formula; space group; system; experiment; theory; volume [Å³ per atom]
Al2Sc2Y3N7; R-3m; -; -; r2SCAN+D3(BJ)-ATM; 12
B3 MgSe; -; -; -; SOGGA11; 28
HfZnO3; R3c; -; -; CHGNet 0.3.0 (machine-learned potential); 12
ZrHf4S9Te; P3m1; +1.5% uniaxial strain along [11-20]; -; optB88-vdW; 23
rhombohedral Al4C3; R-3m; -2.4% uniaxial strain along [11-20]; unstrained Al4C3 (R-3m): volume 11.42 Å³/atom (diffraction); PBEsol; 11
Zn3Hg2MgS6; Cm; -; -; r2SCAN+rVV10; 22
PtAg2Cu4; I4/mmm; -; -; MACE-MPA-0 (machine-learned potential); 16
KAsF4; C2; -; -; SevenNet-l3i5 (machine-learned potential); 18
211 MAX phase AlTa2C; -; -; -; r2SCAN+SOC; 14
Lu3YSb2Te2; Cm; -; -; SevenNet-0 (machine-learned potential); 28
In2MgSe4; P-42m; -; -; PET-OMAD-S (machine-learned potential); 28
Sr2H2BrI; P4mm; -; -; LDA; 22